Simulation summary

When Ag2CuAl (space group P4/mmm) is calculated with OFR2, the calculated energy gap is 0.0 eV.
Experiment gives unstrained La2O3 (P-3m1) a band gap of 5.5 eV. We ran WC on hexagonal La2O3 (space group P-3m1) (under uniaxial strain of +0.75% in the [1-100] direction) and found that its calculated energy gap is 3.8 eV.
When LaAuCu4 (space group F-43m) is calculated with WC, the calculated energy gap is 0.0 eV.
We ran HSE on ScYN2 (space group Pmmm) and found that its calculated energy gap is 1.0 eV.
We ran HSE on Hf2CrIn (space group P4/mmm) (+2.4% uniaxial strain along [100]) and found that its calculated energy gap is 0.0 eV.
We ran r²SCAN+D3(BJ) on NaLiMgS2 (space group P3m1) and found that its calculated energy gap is 3.7 eV.
We ran HSE on InAlMo2O8 (space group P-3m1) and found that its calculated energy gap is 4.1 eV.
We ran r²SCAN on LaAgO3 (space group Ama2) and found that its calculated energy gap is 1.6 eV.
When AgGaSe2 (I-42d) is measured, the band gap is 1.7 eV (optical absorption edge). We ran HSE on chalcopyrite AgGaSe2 and found that its calculated energy gap is 1.4 eV.
We ran HSEsol on Ge3Si (space group C2/m) and found that its calculated energy gap is 0.9 eV.
When SrCa3S4 (space group P4/mmm) (under uniaxial strain of +0.75% in the [110] direction) is calculated with vdW-DF2, the calculated energy gap is 2.6 eV.
We ran LDA (VWN) on YRhNi (space group Imma) and found that its calculated energy gap is 0.0 eV.
When Mg3Cu3S4Te2 (space group P3m1) (at a pressure of 1 GPa) is calculated with rev-vdW-DF2, the calculated energy gap is 0.0 eV.
We ran OFR2 on Ca2Rh2Zn (space group Immm) and found that its calculated energy gap is 0.0 eV.
We ran LDA on Y3NiAl4 (space group Im-3m) and found that its calculated energy gap is 0.0 eV.
When InGaAl2Sb4 (space group P-42m) is calculated with r²SCAN+SOC, the calculated energy gap is 0.4 eV.
We ran vdW-DF-cx on W2Nb (space group Cmmm) (fixed W2Re cell) and found that its calculated energy gap is 0.0 eV.
In the lab, SnO (P4/nmm) shows a band gap of 0.7 eV (indirect, optical absorption). When SnO (space group P213) is calculated with WC, the calculated energy gap is 2.0 eV.
When Cd3Se2Te (space group P3m1) is calculated with sX-LDA, the calculated energy gap is 0.7 eV.
When N2S3O (space group Cc) is calculated with HSE06+D3(BJ), the calculated energy gap is 3.1 eV.
We ran GW (G0W0@r²SCAN) on K2CuIrH6 (space group P-3m1) (biaxially strained by -0.5% in the (0001) plane) and found that its calculated energy gap is 3.3 eV.
We ran r²SCAN on AlBAs2 (space group P-4m2) (-0.8% uniaxial strain along [001]) and found that its calculated energy gap is 1.0 eV.
We ran HSE on AuSn2In (space group I4/mmm) and found that its calculated energy gap is 0.0 eV.
We ran GGA-PBEsol on K2Sb2STe2Se (space group P1) and found that its calculated energy gap is 0.9 eV.
We ran HISS on Hf2RhZn (space group P4/mmm) and found that its calculated energy gap is 0.0 eV.
When SrPdMnSiGe (space group C2) is calculated with optB86b-vdW, the calculated energy gap is 0.0 eV.
When TaMoS3Te (space group P3m1) (+2% biaxial strain in the (0001) plane, other dimensions held) is calculated with HSE06+D3(BJ), the calculated energy gap is 0.0 eV.
We ran r²SCAN+rVV10 on D022 VAl3 (shear strain of +2.25% between the [100] and [001] directions) and found that its calculated energy gap is 0.0 eV.
When Ba3SrCl4Br4 (space group I4mm) is calculated with GGA-PBEsol, the calculated energy gap is 4.4 eV.
We ran evGW@r²SCAN on Ga2AlPAs2 (space group Imm2) and found that its calculated energy gap is 2.2 eV.
We ran HSE on MgZnCd2Se4 (space group Cm) and found that its calculated energy gap is 2.1 eV.
When L12 Pt3Sn (space group Pm-3m) (+1% biaxial strain in the (111) plane, other dimensions held) is calculated with HISS+SOC, the calculated energy gap is 0.0 eV.